Simulation summary

We ran r2SCAN+rVV10 on CdCl2-type NiCl2 and found that its atomic volume is 19.5 Å^3/atom. In experiments on it, the volume is 20.31 Å³/atom (diffraction). We ran PBEsol on the zinc magnesium iron hydride ZnMgFeH6 [F-43m, #216] and found that its Poisson's ratio (Hill) is 0.278, its longitudinal wave velocity of the polycrystalline aggregate is 6.255 km s⁻¹, its shear sound speed (polycrystalline) is 3.467 km s⁻¹ and its Debye temperature from elastic constants is 608.1 K. When a sheet of Cu2WS2Se2 (+1.6% biaxial strain in its plane) is calculated with PBE (remark: doubtful), the E_vac − E_VBM is 5.58 eV. When MnPSe3 [C2/m, #12] (on the lattice of MnPS3) is calculated with rev-vdW-DF2, the maximum site-projected spin moment is 3.963 Bohr magnetons. Experimentally, unstrained MnPSe3 (R-3) has an ordered moment of 3.6 μB (for Mn, 1.5 K, neutron powder diffraction). When the osmium oxide OsO3 [Pm-3m, #221] is calculated with PBE (remark: doubtful), the density of states within about 0.2 eV of the Fermi energy is 0.395 states/eV per atom. We ran RPBE on Fe4Co3Ni intermetallic [P4/mmm, #123] (P4/mmm order with 33% unlike pairs) and found that its magnetization M is 2.15 μB per atom. We ran PBEsol on LuSbP [C2, #5] (on the lattice of LuSbAs) and found that its density of states within about 0.4 eV of the Fermi energy is 0.290 states/eV per atom. When DyFe8Co4 intermetallic [I4/mmm, #139] is calculated with PBE, the atomic volume is 12.6 Å^3/atom. We ran PET-OMAD-S+D3(BJ) (machine-learned potential) on the potassium tin phosphide KSnP [P6_3mc, #186] (on the lattice of KSnAs) and found that its G_H is 16.92 GPa, its modulus of elasticity (Hill average) is 41.34 GPa, its c11 is 49.62 GPa, its c12 is 14.70 GPa, its c13 is 14.63 GPa and its c33 is 37.61 GPa. When the indium titanium fluoride InTiF4 [P-43m, #215] is calculated with PBEsol, the lattice parameter a is 5.090 Å, the crystallographic density D_x is 3.005 g/cm^3 and the nearest-neighbor distance averaged over all atoms is 1.972 Å. We ran PBEsol on the cadmium zinc sulfide CdZn3S4 [P3m1, #156] (+3% biaxial strain in the (0001) plane) and found that its theoretical band gap E_g is 1.43 eV. In experiments on Cd0.25Zn0.75S (alloy, P63mc), the band gap is 3.2 eV (film, optical absorption). We ran mBJ on KNaH4N2 [Pm, #6] (at 3 GPa) and found that its electron effective mass is 0.57 m0. When Nb3Co3Ge2Si [P-62m] is calculated with r²SCAN, the theoretical band gap E_g is 0.00 eV. We ran PBEsol on Sr2ZrRuO6 [C2/m] and found that its atomic volume is 12.8 Å^3/atom. When Mn2CoNiSb2 [R3m] (-0.8% biaxial strain in the (11-20) plane) is calculated with PBE, the maximum site-projected spin moment is 3.478 Bohr magnetons, the strain energy per atom is 1.386 meV/atom and the average of the two in-plane principal stresses (tension taken as positive) is -1.617 GPa. We ran PBEsol on CoAuGeSi [Pmn2_1, #31] and found that its density of states within about 0.2 eV of the Fermi energy is 0.380 states/eV per atom. When Cs3Rb2Br2I3 [I4/mmm, #139] is calculated with PET-OMAD-S (machine-learned potential), the lowest zone-centre optic mode frequency (negative when imaginary) is 12.25 cm^-1. We ran SevenNet-0 (machine-learned potential) on TaMoCN [P3m1, #156] and found that its ΔH_f is -0.42 eV per atom. When the magnesium tantalum niobium oxide MgTaNbO6 [P4_2nm, #102] (+2.25% biaxial strain in the (001) plane) is calculated with HSE06@PBE, the theoretical band gap E_g is 4.33 eV. We ran LDA on Al4C2Ge [R3m, #160] and found that its atomic volume is 14.1 Å^3/atom. We ran MACE-MPA-0 (machine-learned potential) on Ge3Si3N8 [Pm] (+0.5% uniaxial strain along [001]) and found that its atomic volume is 11.6 Å^3/atom. When the titanium tantalum carbide TiTaC2 [R-3m, #166] is calculated with rSCAN, the atomic volume is 10.6 Å^3/atom. We ran PBEsol on Fe4Co [Fmmm] (+3% uniaxial strain along [100]) and found that its atomic volume is 11.0 Å^3/atom. We ran MACE-MPA-0 (machine-learned potential) on AlB2-type TiB2 [P6/mmm] (remark: without LO-TO splitting) and found that its maximum zone-center phonon frequency (no LO-TO splitting) is 860 cm^-1. When HfSiC2 [R3m, #160] (-3% biaxial strain in the (0001) plane) is calculated with SevenNet-l3i5+D3(BJ) (machine-learned potential), the atomic volume is 12.5 Å^3/atom. When the scandium niobium oxide ScNbO4 [Cmmm, #65] is calculated with MACE-MPA-0+D3(BJ) (machine-learned potential), the atomic volume is 12.1 Å^3/atom. When Sc2Ge2Te5 [P-3m1] is calculated with B3LYP, the theoretical band gap E_g is 1.61 eV. We ran Stillinger-Weber (force field) on a two-dimensional (2D) nanosheet of MoSSe (remark: without LO-TO splitting) and found that its maximum zone-center phonon frequency (no LO-TO splitting) is 489 cm^-1. When the nickel zinc gallium antimonide Ni3Zn3GaSb [Amm2, #38] is calculated with LAK, the density of states within about 0.2 eV of the Fermi energy is 0.387 states/eV per atom. When the gallium bismuth phosphide Ga4Bi3P [P-43m, #215] is calculated with PBE (remark: doubtful), the density of states within about 0.2 eV of the Fermi energy is 0.097 states/eV per atom. When the rubidium chloride RbCl [Fm-3m, #225] (on the lattice of KCl) is calculated with LDA, the orientationally averaged effective hole mass (harmonic average) is 1.109 m0. We ran PET-OMat-S (machine-learned potential) on PtCu2Co2 intermetallic [R3m, #160] and found that its ΔH_f is 0.10 eV per atom.